Computed values

RbNaS (P4/nmm)
functional: r2SCAN+rVV10
V/N: 27.2 Å^3/atom
experiment: volume 27.78 Å³/atom (diffraction)

orthorhombic SnBa₂P₂ (Pnma, No. 62)
functional: r2SCAN+rVV10
V/N: 34.8 Å^3/atom

AlHO (P213)
functional: DFT (r2SCAN)
V/N: 10.1 Å^3/atom

CaFe2O4-type Er₂BaO₄
functional: DFT (r2SCAN)
V/N: 15.1 Å^3/atom

NaSnN (P63mc)
functional: HSE06+D3
V/N: 16.6 Å^3/atom
experiment: volume 17.44 Å³/atom (220 K, diffraction)

orthorhombic Al₄TbSr (Pmma, No. 51)
functional: DFT (r2SCAN)
V/N: 21.6 Å^3/atom

cubic CoU (Pm3̄m, No. 221)
functional: DFT (r2SCAN)
V/N: 18.0 Å^3/atom
experiment: CoU (I213): volume 16.05 Å³/atom (diffraction)

tetragonal Pd₂RbS₂ (I4/mmm, No. 139)
functional: DFT (r2SCAN)
V/N: 22.4 Å^3/atom

tetragonal LaKF₄ (I4₁/amd, No. 141)
functional: DFT (r2SCAN)
V/N: 17.0 Å^3/atom

tetragonal GaZn₂AgSe₄ (I4̄2m, No. 121)
functional: r2SCAN+rVV10
V/N: 23.4 Å^3/atom

trigonal Be₆₈AuAg (P3, No. 143)
functional: DFT (r2SCAN)
V/N: 8.3 Å^3/atom

Ca2RhSi2 (C2/m)
functional: DFT (r2SCAN)
V/N: 20.5 Å^3/atom